h-YInO3 | hybrid DFT (HSE06) | average volume per atom: 14 A^3/atom [measured: volume = 13.86 Å³/atom (diffraction)]
ZnSiF6 [R-3] | DFT (r2SCAN) | average volume per atom: 11 A^3/atom
HfTi6N7 [R-3] | DFT (r2SCAN) | average volume per atom: 10 A^3/atom
Ag8In8Te15Br [C2] | HSEsol | average volume per atom: 33 A^3/atom
GeSi7O16 [P3121] | DFT (r2SCAN) | average volume per atom: 13 A^3/atom
HfZr4N5 [I4/m] | DFT (r2SCAN) | average volume per atom: 12 A^3/atom
In15Ge16ReTe48 [C2] | r²SCAN+rVV10 | average volume per atom: 32 A^3/atom
BaNb2O6 [Pmma] | DFT (r2SCAN) | average volume per atom: 14 A^3/atom [measured: BaNb2O6 (P21/c): volume = 13.86 Å³/atom (diffraction)]
CaLa2S2F4 [I4/mmm] | DFT (r2SCAN) | average volume per atom: 17 A^3/atom
Na2CdSnS4 [Pmn21] | hybrid DFT (HSE06) | average volume per atom: 27 A^3/atom
Zn4Ti5SnO16 [P1], spin-unpolarized | r²SCANh | average volume per atom: 11 A^3/atom
α-Fe2O3 | hybrid DFT (HSE06) | average volume per atom: 10 A^3/atom [measured: volume = 10.09 Å³/atom (diffraction)]